First-principles data

Calculations on BaCaTi2O6 (space group P4/mmm) (at 8 GPa) with MACE-MPA-0 (machine-learned potential) yield a mean atomic volume of 11.9 Å^3/atom.
As measured, unstrained BiSbSe2Te (alloy, R-3m) has a band gap of 0.16 eV (300 K, onset of infrared transmittance). With revPBE+D3(BJ), we obtain for BiSbSe2Te (space group C2/m, monoclinic) (uniaxial [001] strain of -2%) a calculated direct band gap of 0.257 eV.
Calculations on Zr5CN4 (space group C2/m, monoclinic) with DFT-r2SCAN yield a density of states N(E) averaged over approximately E_F ± 0.2 eV of 0.293 states/eV per atom.
Calculations on GaAl2N3 (space group P3m1, trigonal) ((10-10) in-plane biaxial strain of +1.5%, no out-of-plane cell relaxation) with PBE+D3(BJ) (remark: doubtful) yield a m_h* (harmonic average over directions) of 0.553 m₀.
With DFT-PBEsol, we obtain for a two-dimensional structure of VCrCl6 a largest atomic spin magnetic moment of 2.862 μB.
Experimentally, Ni (Fm-3m) has a shear modulus of 80 GPa, a Young's modulus of 200 GPa (annealed) and a C11 of 244 GPa (fcc, single crystal). With DFT-PBE, we obtain for Ni (space group Fm-3m) a density of states N(E) averaged over approximately E_F ± 0.2 eV of 1.696 states/eV per atom, a mean carrier speed at the Fermi energy of 2.794 10⁵ m/s, a spin polarization near the Fermi level of -79.91 %, a Voigt–Reuss–Hill shear modulus of 94.30 GPa, a VRH Young's modulus of 243.7 GPa and an elastic stiffness c11 of 274.1 GPa.
Calculations on LaBiFe2O6 (space group R32) (spins ferromagnetic) with LAK (remark: doubtful: it includes the strain energy of another functional's geometry) yield an E_form of -2.09 eV per atom.
With DFT-PBEsol, we obtain for Li2HfWO6 (space group R3, rhombohedral) (uniaxial [0001] strain of +3.6%) a calculated band-gap energy of 2.91 eV.